Simulation summary

As measured, GaF3 (R-3c) has a = 5.012, c = 12.99 Å (293 K, diffraction). Calculations on rhombohedral GaF3 with r²SCAN+D3 yield an a of 4.891 Å and a cell parameter along the c axis of 13.105 Å.

In the lab, LaBr3 (P63/m) shows an optical gap of 5.4 eV (10 K, synchrotron luminescence excitation spectra). With HSE06+D3, we obtain for hexagonal LaBr3 [P63/m] a calculated lowest direct bandgap of 4.64 eV.

As measured, Bi2ZnB2O7 (Pba2) has a volume of 12.13 Å³/atom (293 K, diffraction). With r²SCAN, we obtain for Bi2ZnB2O7 [Pba2] a V/N of 12 Å³/atom.

Measurements on Li2Se (Fm-3m) find a formation enthalpy of -96 kcal/mol, or -1.39 eV/atom (298 K). With PET-OMat (a learned potential that was trained on PBE), at its own relaxed structure and not DFT's, we obtain for antifluorite Li2Se a formation energy per atom of -1.3 eV/atom.

Calculations on NaMnF3 [Pnma] with revPBE yield a local spin moment on Mn of 4.21 μB.

In the lab, PbF2 (Fm-3m) shows a refractive index of 1.818 (cubic, single crystal, at 400 nm). With r²SCAN with independent particles and G0W0's gap, at long wavelengths, we obtain for beta-PbF2 (at the r2SCAN geometry) a real part of the refractive index of 1.73 and a birefringence Δn of 0.000.

When NiCO3 (R-3c) is measured, the formation enthalpy is -664 kJ/mol (298 K). Calculations on rhombohedral NiCO3 [#167] with r²SCAN+D4 yield a formation energy per atom of -1.4 eV/atom.

Measurements on NaBr (Fm-3m) find a zone-centre TO phonon of 134 cm⁻¹ (infrared reflectivity oscillator fit). Calculations on B1 NaBr with r²SCAN+D3 yield a transverse optical phonon frequency at the Γ point of 150 cm⁻¹.

When BaTiO3 (P4mm) is measured, the band gap is 3.26 eV (tetragonal, 298 K). Calculations on tetragonal BaTiO3 [#99] with B3LYP yield a calculated E_gap of 3.6 eV.

In experiments on Ba3V2O8 (R-3m), the band gap is 3.57 eV (powder, UV-vis diffuse reflectance). Calculations on Ba3V2O8 [R-3m] (on the r2SCAN structure) with B3LYP yield a calculated E_gap of 5.7 eV.

Calculations on monoclinic Rb5Li6B11O22 [#5] (at the r2SCAN geometry) with PBE0 yield a calculated E_gap of 6.8 eV.

As measured, La2S3 (Pnma) has a = 7.66, b = 4.22, c = 15.95 Å (diffraction, on the paper's own axes). Calculations on alpha-La2S3 with vdW-DF2 yield an a of 7.843 Å, a lattice parameter b of 4.240 Å and a cell parameter along the c axis of 16.303 Å.